First-principles data

Q: What does PBE give for stage-1 rubidium graphite?
A: The volume is 13.7 Å³ per atom.

Experiment gives BaHgSe2 (Pmc21) a volume of 30.76 Å³/atom (153 K, diffraction).
Q: What does vdW-DF3-opt2 give for BaHgSe₂ (space group Pmc2₁)?
A: The volume is 30.9 Å³ per atom.